At the DFT (r2SCAN) level, TaFeB4 [P6/mmm] shows a volume per atom of 8.0 Å^3/atom.
According to PET-OMat-S (machine-learned potential), Co substituting for Mg in antifluorite Mg2Ge [Fm-3m] (1 in 32) has an energy of substitution of 1.49 eV.
According to mBEEF, copper-site nickel in WPt$_9$Cu$_2$ [P4/mmm] (1 in every 8 substituted) (remark: doubtful: the run may have ended in a false, metastable or unconverged electronic or spin state) has a DOS near E$_F$ (about ±0.4 eV) of 0.935 states/eV per atom, an electron spin polarization in an energy window around E$_F$ of -0.45 %, a net μ$_{spin}$ per cell of 0.222 μ_B and a largest local magnetic moment (spin contribution) of 0.039 μ_B.
At the hybrid DFT (HSE06) level, the (110) surface plane of CsZnInP$_2$ [C2/m] (11.9 Å slab) shows an EA of 2.10 eV.
At the DFT (r2SCAN) level, silver-site lead (site 2 of 3) in Ag$_5$Cu$_3$ [P4/mmm] (1 in every 20 substituted) shows an energy of substitution of 0.44 eV.
At the DFT (r2SCAN) level, silver [Cmcm] shows a volume per atom of 17.3 Å^3/atom. In the lab, Ag (Fm-3m) shows a volume of 17.05 Å³/atom (293 K, diffraction).
At the DFT (PBEsol) level, a neutral arsenic vacancy (site 1 of 8) in InAl$_3$B$_4$As$_8$ [Cm] (vs. pure elements, 48 atoms/cell) shows a formation energy E$_f$ of 0.44 eV.
According to AM05, the (110) surface plane of Au$_5$Cu [P4/mmm] (8.1 Å slab) has a DOS near E$_F$ (about ±0.2 eV) of 0.297 states/eV per atom.
According to DFT (r2SCAN), Y$_2$FeIr$_4$P$_3$ [C222] has a unit-cell edge length a of 5.703 angstrom, a b of 5.704 angstrom and a unit-cell edge length c of 9.870 angstrom.
At the DFT (r2SCAN) level, CuGa$_2$PSeS [C222$_1$] shows an aggregate shear-wave velocity V$_S$ of 2.944 km s⁻¹ and an elastic-constant Debye temperature T$_D$ of 358.8 K.
At the DFT-LDA level, the (10$\bar{1}$0) surface plane of CaScSe$_2$ [R$\bar{3}$m] (4.5 Å slab) shows a computed bandgap energy of 0.00 eV.
According to hybrid DFT (HSE06), the (100) surface of BeCu2Br4 [I-42m] (11.2 Å film) has an ionisation energy of 6.90 eV.
According to DFT (PBEsol), Pt$_{12}$AlGa$_3$ [P$\bar{4}$2m] has a ΔH$_f$ of -0.53 eV atom⁻¹.
According to DFT-LDA, AuNi3In [C2/m] has a ΔH$_f$ of 0.04 eV atom⁻¹.
According to DFT (r2SCAN), ZrTi$_2$N$_3$ [P$\bar{6}$2c] has a total magnetic moment per atom of 0.30 μB per atom.
According to PET-OMat-S (machine-learned potential), Cs$_3$Ag$_2$Cl$_3$I$_2$ [I4/mmm] has a volume per atom of 42.7 Å^3/atom.
At the N12 level, Ag2CuAl2 [Fmmm] shows a DOS near E$_F$ (about ±0.4 eV) of 0.346 states/eV per atom.
At the DD-RSH-CAM level, a neutral selenium vacancy (site 2 of 2) in ZrSSe [Pmn2$_1$] (24-atom supercell) (remark: doubtful: the moment doesn't fit the electron count, so bands are partly filled on this k-mesh) shows a computed largest energy gap near the Fermi level of 0.430 eV, a computed gap between the highest occupied and lowest unoccupied levels of 0.000 eV, a net μ$_{spin}$ per cell of 1.5 μ_B and a largest local magnetic moment (spin contribution) of 0.232 μ_B. Experiment gives ZrSSe (P-3m1) a band gap of 1.46 eV (single crystal, n-type, approximate).
According to DFT (r2SCAN), platinum-site gold (next to 4 Co, 4 Mn, 2 Ni and 2 Pt) in Mn$_3$Co$_2$Pt$_2$Ni$_5$ [Pm] (1 in every 4 substituted) (remark: doubtful: the cell isn't fully relaxed) has a DOS near E$_F$ (about ±0.4 eV) of 0.604 states/eV per atom, an electron spin polarization in an energy window around E$_F$ of -43.91 %, a net μ$_{spin}$ per cell of 38.51 μ_B and a largest local magnetic moment (spin contribution) of 3.800 μ_B.
At the HSE12 level, a neutral vanadium vacancy (site 2 of 6) in V$_{16}$SiC$_4$ [C2/m] (42-atom supercell) shows a DOS near E$_F$ (about ±0.4 eV) of 0.414 states/eV per atom.
According to DFT (PBEsol), iron-site arsenic (next to 8 Fe) in Fe$_{11}$Si$_5$ [Pm$\bar{3}$m] (1 in every 22 substituted) has an energy of substitution of 0.52 eV.
According to hybrid DFT (HSE06), YScAl$_2$N$_4$ [R3m] has a ΔH$_f$ of -1.44 eV atom⁻¹.
At the DFT (r2SCAN) level, the (101) surface of Ca5Au4Ge [P4/mmm] (10.4 Å film) shows a DOS near E$_F$ (about ±0.2 eV) of 0.518 states/eV per atom.
According to DFT-LDA, the (001) surface plane of NiSbTe [P2$_1$3] (6.3 Å slab) (remark: doubtful: it includes the strain energy of another functional's geometry) has a surface energy σ of 0.69 J/m^2.